First-principles data

According to r2SCAN, rhombohedral ordered In0.75Ga0.25Sb in No. 160 has a ΔHf of -0.2 eV atom⁻¹.

According to r2SCAN, C15 LaMg2 in Fd-3m has a minimum optical phonon frequency ω_min at the Γ point (imaginary modes negative) of 60.01 cm-1.

According to PBEsol, rhombohedral In2GaAl2As5 in No. 160 (under 1 GPa) has a volume of 24 Å³ per atom.

At the LDA level, In4PAs2Sb in P-4m2 shows a ΔHf of -0.2 eV atom⁻¹.

According to AM05, tetragonal TaNbCo4Al6 in No. 139 has an average DOS within approximately ±0.4 eV of the Fermi level of 0.525 states/eV per atom.

At the sX-LDA level, Mo2S3Se in Pm shows a calculated energy band gap of 1.1 eV. In experiments on Mo2S3Se (alloy, P63/mmc), the optical gap is 1.79 eV (1 layer, photoluminescence).

At the PBEsol level, monoclinic In3AlNAs3 in No. 8 (keeping the In3AlNP3 lattice) shows a minimum optical phonon frequency ω_min at the Γ point (imaginary modes negative) of 13.97 cm-1.

At the PBEsol level, tetragonal Lu4N3 in No. 139 shows a bulk elastic modulus of 149 GPa.

At the r2SCAN level, trigonal BaSr2ZrAl2O9 in No. 164 (ε_biax = +1% in the (0001) plane) shows a minimum optical phonon frequency ω_min at the Γ point (imaginary modes negative) of 109.8 cm-1.

According to MACE-MPA-0 (machine-learned potential), tetragonal V2Cr3 in No. 139 has a ΔHf of -0.1 eV atom⁻¹.

At the LDA level, HfZrS2Te2 in Cm (+1% biaxial strain in the (100) plane) shows an average DOS within approximately ±0.2 eV of the Fermi level of 0.117 states/eV per atom.

At the PBEsol level, orthorhombic GaAl2P3 in No. 20 shows a volume of 20 Å³ per atom.

According to PBEsol, AuCuIn4 in I422 has a ρλ product along [001] of 8.134 10⁻¹⁶ Ω m².

At the PET-OMat-S (machine-learned potential) level, Hf2GaN in P63/mmc shows a volume of 16 Å³ per atom.

According to PBEsol, orthorhombic MoPt2 in No. 71 (-2% uniaxial deformation along [010]) (remark: without LO-TO splitting) has a highest-frequency Γ mode without LO–TO splitting of 192 cm-1.

At the SevenNet-l3i5 (machine-learned potential) level, orthorhombic ordered TiSi0.5Ge0.5 in No. 65 (remark: doubtful: it relaxed to a cell whose proportions differ from the given one's by over 8%) shows a minimum optical phonon frequency ω_min at the Γ point (imaginary modes negative) of 91.53 cm-1.